{"formula": "TiNiPd2", "sg": "P4/mmm", "xc": "r2SCAN meta-GGA", "remark": "without LO-TO splitting", "top optical phonon [cm-1]": 230}
{"formula": "Al2Cu", "sg": "Pmmm", "xc": "DFT (PBEsol)", "remark": "without LO-TO splitting", "top optical phonon [cm-1]": 323}
{"formula": "bromine (Br)", "sg": "R-3m", "xc": "DFT-LDA", "remark": "without LO-TO splitting", "top optical phonon [cm-1]": 258, "experimental value": "Br (Cmce): highest zone-centre phonon 302 cm⁻¹ (Raman spectroscopy)"}
{"formula": "germanium carbide (GeC)", "sg": "P-6m2", "case": "-2% biaxial strain in the (0001) plane", "xc": "CHGNet 0.3.0 (machine-learned potential)", "remark": "without LO-TO splitting", "top optical phonon [cm-1]": 910}